mBJ run on PtSeO4 (space group I-4), on the lattice of PtSO4 finished: calculated energy gap = 2.38 eV
DFT-r2SCAN run on MgPb3S2Se2 (space group R-3m, No. 166) finished: average volume per atom = 25.7 Å^3/atom
DFT-PBEsol run on ordered Pb2Si0.5Ge2.5 (space group Cm, No. 8) finished: softest optical mode frequency at q = 0 (negative if unstable) = 27.36 cm⁻¹
DFT-r2SCAN run on ordered Ba0.25Ca0.75Ge2 (space group R32, No. 155), uniaxial strain ε = -1.5% along [0001] finished: average volume per atom = 24.5 Å^3/atom
AM05 run on CdZn3Se4 (space group Amm2) finished: ΔHf = -0.59 eV/atom
AM05 run on BeB2C2 (space group Pnnm, No. 58) finished: average volume per atom = 7.3 Å^3/atom
DFT-HSE06 run on ScBiS3 (space group R3c, No. 161), uniaxial strain ε = +0.8% along [1-100] finished: calculated Eg^dir = 2.489 eV, energy difference ΔE with respect to the unstrained lattice = 0.266 meV atom⁻¹, tension-positive uniaxial stress = 0.450 GPa
DFT-r2SCAN run on ScMg2Sb (space group P4/mmm, No. 123) finished: ΔHf = -0.42 eV/atom
DFT-PBEsol run on Li2CdSnS3Se (space group Cm) finished: static k value = 8.6
DFT-r2SCAN run on MgCdPbZnSe4 (space group I-4, No. 82) finished: a-axis length = 6.264 Å, length of lattice vector c = 11.73 Å, ρ = 5.234 g/cm^3, avg. NN distance rNN = 2.564 Å, min. Se–1NN distance = 2.461 Å, maximum distance from Se to its first-shell neighbors = 2.943 Å
DFT-HSE06 run on ordered Mg0.75Cd0.25 (space group Fm-3m, No. 225), fixed Mg3Nd cell finished: softest optical mode frequency at q = 0 (negative if unstable) = 64.16 cm⁻¹
DFT-r2SCAN run on Zr6Al2GaC3 (space group C2/m), -2% biaxial strain in the (001) plane (remark: without LO-TO splitting) finished: top zone-centre optical mode = 611 cm⁻¹
DFT-HSE06 run on MnAlPb (space group I4mm, No. 107) (remark: doubtful: it relaxed to a cell whose proportions differ from the given one's by over 8%) finished: ΔHf = 0.16 eV/atom
LC-ωPBE+SOC run on Cd2Zn5STe6 (space group R3m) finished: calculated energy gap = 5.15 eV
RPA@r²SCAN run on ordered Mg0.5Cd0.5RhN (space group P4/mmm, No. 123) (remark: doubtful: it includes the strain energy of another functional's geometry) finished: ΔHf = 0.14 eV/atom
DFT-HSE06 run on SrPd2P4 (space group I4/mmm) finished: ΔHf = -0.74 eV/atom
SOGGA run on hcp cadmium (space group P6_3/mmc, No. 194), at p = 1.5 GPa finished: average volume per atom = 20.2 Å^3/atom [experimental value: Cd (P63/mmc) at ambient pressure: volume = 21.59 Å³/atom (diffraction)]
r²SCAN0 run on ScBiSe3 (space group P2_1/m, No. 11) finished: calculated energy gap = 2.26 eV
DFT-HSE06 run on Ag2CdSiTe4 (space group I-42m) finished: ΔHf = -0.28 eV/atom
DFT-HSE06 run on Cu8Co (space group I4/mmm) finished: ΔHf = 0.00 eV/atom
DFT (LDA) run on BaAsO3 (space group R3m, No. 160) finished: me* = 0.48 m₀
PET-MAD-S 1.6 (machine-learned potential) run on ordered Y2P0.5Sb0.5Bi (space group P2/m, No. 10) finished: ΔHf = -1.36 eV/atom
DFT-HSE06 run on NbNi (space group P2_1/m, No. 11), fixed MoNi cell finished: density of electronic states g(E) within roughly 0.2 eV on either side of the Fermi level = 0.696 states/eV per atom, average Fermi velocity = 4.360 10⁵ m/s
Tersoff (force field) run on wurtzite gallium arsenide, +1.5% (11-20) biaxial strain finished: energy difference ΔE with respect to the unstrained lattice = 4.407 meV atom⁻¹, mean in-plane stress σ∥ (positive = tensile) = 2.070 GPa